Within GGA-PBE, HfTi2Si3 (space group Cmmm) (pressurized to 8 GPa) (remark: doubtful) is found to have a near-Fermi-level density of states (DOS, window half-width ≈ 0.2 eV) of 0.474 states/eV per atom. Within GGA-PBEsol, CoNi3GeSi3 (space group Pm) (+2% (001) biaxial strain, out-of-plane dimension fixed) (remark: doubtful: the average over energy may be far from the value at the Fermi level itself, and can even change the other way) is found to have a near-Fermi-level density of states (DOS, window half-width ≈ 0.2 eV) of 0.298 states/eV per atom. ZrHfN2 (space group P-6m2) (same cell size and shape as ZrTiN2) was studied in GGA-PBEsol, where its average distance from each atom to its closest neighbor equals 2.190 Å and its ⟨d_NN⟩ (Hf site, 6-fold coordination) equals 2.186 Å. Within GGA-PBE, NaLiGa2Se4 (space group C222_1) (uniaxial ε_[010] = +1.5%, ε_⊥ = 0) is found to have a hole effective mass m_h* harmonically averaged over directions of 0.707 mₑ. Within SevenNet-l3i5 (machine-learned potential), WGeSi (space group Cm) (uniaxial strain ∥ [010]: -4.5%) is found to have a total energy per atom referenced to zero strain of 12.27 meV atom⁻¹ and a uniaxial tensile stress (negative in compression) of -5.859 GPa. chalcopyrite CuInTe2 was studied in PET-MAD-S 1.6 (machine-learned potential), where its volume equals 30.3 Å³/atom. When it is measured, the volume is 29.33 Å³/atom (diffraction). Within GFN1-xTB (tight binding), Ti2TaVC4 (space group C2/m) (-1.5% biaxial strain in the (001) plane) is found to have a total energy per atom referenced to zero strain of 7.994 meV atom⁻¹ and a mean in-plane stress (negative in compression) of -10.53 GPa. γ-GaSe (+1.5% (0001) biaxial strain) was studied in rVV10 (remark: doubtful: the gap is so narrow that the bands may be crossed or inverted), where its calculated lowest direct bandgap equals 0.056 eV. In the lab, unstrained GaSe (R3m) shows a band gap of 2.1 eV (Photoluminescence). Within PET-OMat-S (machine-learned potential), Cd4SSeTe2 (space group Pm) (+3% (001) biaxial strain) (remark: without LO-TO splitting) is found to have a top zone-centre optical mode of 226 1/cm. Within GGA-PBE, Ge3C (space group P-4m2) (uniaxial strain ∥ [100]: -1%) is found to have a calculated VBM–CBM gap of 0.00 eV. RuWO5 (space group Amm2) (+2.25% (010) biaxial strain) was studied in r²SCAN, where its near-Fermi-level density of states (DOS, window half-width ≈ 0.2 eV) equals 0.298 states/eV per atom and its mean in-plane stress (negative in compression) equals 11.05 GPa. Within GGA-PBE, NiCuAl3 (space group P3m1) (+1.2% shear strain between [1-100] and [0001]) is found to have a near-Fermi-level density of states (DOS, window half-width ≈ 0.2 eV) of 0.201 states/eV per atom, a total energy per atom referenced to zero strain of 0.506 meV atom⁻¹ and a shear stress of 0.975 GPa. WAl2B2 (space group Imm2) was studied in GGA-PBEsol, where its volume equals 12.4 Å³/atom. CaMg2Bi2 (space group P-3m1) was studied in GW (G0W0@PBE), where its calculated VBM–CBM gap equals 1.05 eV. Within EDIP (force field), 14H-SiC (+1.5% (10-10) biaxial strain) is found to have a total energy per atom referenced to zero strain of 6.990 meV atom⁻¹ and a mean in-plane stress (negative in compression) of 7.062 GPa. Within GLLB-SC, Pb3ZrTi2O9 (space group Pmm2) (+1% (001) biaxial strain) (remark: doubtful) is found to have an average electron effective mass of 1.56 mₑ. HfCo6Ge6 (space group P6/mmm) (uniaxial strain ∥ [1-100]: -0.8%) was studied in SevenNet-l3i5 (machine-learned potential), where its volume equals 13.2 Å³/atom. Within PBE+D3(BJ), ZrPtS4 (space group P2/c) (pressurized to 4 GPa) is found to have a volume of 18.5 Å³/atom. Hf2PtNiSn2 (space group R3m) was studied in GGA-PBEsol, where its calculated density equals 11.95 g/cc, its average distance from each atom to its closest neighbor equals 2.631 Å, its length of lattice vector a equals 4.368 Å and its mean first-shell distance at the Hf site equals 2.832 Å. Within PBE0@PBE, AlB7N6P2 (space group Cm) (at 3 GPa) is found to have a calculated VBM–CBM gap of 2.15 eV. Within GGA-PBE, YLuO3 (space group P3m1) (+1.5% (0001) biaxial strain) is found to have a hole effective mass m_h* harmonically averaged over directions of 0.894 mₑ, a total energy per atom referenced to zero strain of 5.067 meV atom⁻¹ and a mean in-plane stress (negative in compression) of 4.046 GPa. Within GGA-PBE, LiAgSn2 (space group P-3m1) (pressurized to 1 GPa) is found to have a volume of 22.6 Å³/atom. A 2D sheet of BiInSb2Te6 (both in-plane lattice constants changed by -1.2%) was studied in GGA-PBEsol, where its calculated VBM–CBM gap equals 0.25 eV. Within HSE06@PBE, a sheet of ZnGeBr6 (on the lattice of CdGeBr6) is found to have an E_vac − E_CBM of 5.35 eV. Within DFT-LDA, L12 PdAu3 (space group Pm-3m) is found to have a volume of 15.9 Å³/atom. Within GGA-PBEsol, wurtzite BeTe is found to have a calculated VBM–CBM gap of 2.10 eV. In experiments on BeTe (F-43m), the band gap is 2.8 eV (indirect). Within revPBE+D3, Ga2SeS (space group P6_3mc) (+1.5% (0001) biaxial strain) is found to have a hole effective mass m_h* harmonically averaged over directions of 0.291 mₑ, a total energy per atom referenced to zero strain of 3.533 meV atom⁻¹ and a mean in-plane stress (negative in compression) of 1.664 GPa. Within GGA-PBE, SnPb4Ge5 (space group I-4m2) is found to have a near-Fermi-level density of states (DOS, window half-width ≈ 0.2 eV) of 0.192 states/eV per atom. MgGeNBi (space group P3m1) was studied in GGA-PBEsol, where its formation energy equals -0.05 eV atom⁻¹. Within r2SCAN+rVV10, TiMoS3Se (space group P3m1) (-1.5% uniaxial strain along [11-20], other dimensions held) (remark: doubtful: the average over energy may be far from the value at the Fermi level itself, and can even change the other way) is found to have a near-Fermi-level density of states (DOS, window half-width ≈ 0.2 eV) of 0.122 states/eV per atom. hexagonal TiB2 was studied in BLYP, where its formation energy equals -0.96 eV atom⁻¹. Measurements on it find a formation enthalpy of -323.84 kJ/mol (AlB2 type, 298 K). Within PET-OMat-S (machine-learned potential), SnGeC6 (space group P-42m) is found to have a formation energy of 1.19 eV atom⁻¹.